Computed values

formula, symmetry, case, measured, method, remark, result
wurtzite aluminium nitride, -, -, -, AM05, -, harmonic mean of the directional hole effective masses 0.636 mₑ
Sc₃AlN₄, "I4/mmm, no. 139", +0.5% (001) biaxial strain, -, optB88-vdW, -, harmonic mean of the directional hole effective masses 0.349 mₑ
3C-SiC, F-43m, -1.6% uniaxial strain along [110], "unstrained SiC (3C, F-43m): hole mass 0.45 m_e; unstrained SiC (zinc blende (3C, beta), F-43m): shear modulus 192 GPa (quoted earlier experiment); unstrained SiC (β, F-43m): Young's modulus 410 GPa (whisker)", GGA-PBEsol, -, harmonic mean of the directional hole effective masses 0.504 mₑ; polycrystalline shear modulus in the Voigt-Reuss-Hill approximation 189.0 GPa; E_Hill 445.8 GPa; strain energy 4.014 meV atom⁻¹; uniaxial stress σ (positive in tension) -7.636 GPa
Na₂HgO₂, "I4/mmm, no. 139", -3% (001) biaxial strain, -, r2SCAN meta-GGA, doubtful, harmonic mean of the directional hole effective masses 1.885 mₑ
wurtzite zinc monoxide, "P6₃mc, no. 186", -, "hole mass 0.59 m_e (wurtzite, single value)", GGA-PBE, -, harmonic mean of the directional hole effective masses 0.404 mₑ
RbO₃Cl, "R3m, no. 160", -, -, r2SCAN meta-GGA, -, harmonic mean of the directional hole effective masses 3.397 mₑ
Sr₂AsBr, "R-3m, no. 166", -, -, GGA-PBEsol, -, harmonic mean of the directional hole effective masses 0.536 mₑ; polycrystalline shear modulus in the Voigt-Reuss-Hill approximation 18.68 GPa; E_Hill 46.51 GPa; second-order elastic constant C11 62.26 GPa; second-order elastic constant C12 18.74 GPa
normal spinel Mg2TiO4, Fd-3m, -, -, mBJ, doubtful, harmonic mean of the directional hole effective masses 2.540 mₑ
Ga₂AlPAs₂, "I-4m2, no. 119", -, -, rSCAN, -, harmonic mean of the directional hole effective masses 0.205 mₑ
ZrCO₄, "I4₁/amd, no. 141", -, -, DFT-LDA, -, harmonic mean of the directional hole effective masses 2.123 mₑ; polycrystalline shear modulus in the Voigt-Reuss-Hill approximation 120.3 GPa; E_Hill 309.0 GPa; second-order elastic constant C11 438.1 GPa; second-order elastic constant C12 31.87 GPa
rock-salt strontium monoselenide, "Fm-3m, no. 225", -, -, rSCAN, -, harmonic mean of the directional hole effective masses 0.462 mₑ
HgZn2S3, P3m1, -, -, WC, -, harmonic mean of the directional hole effective masses 0.270 mₑ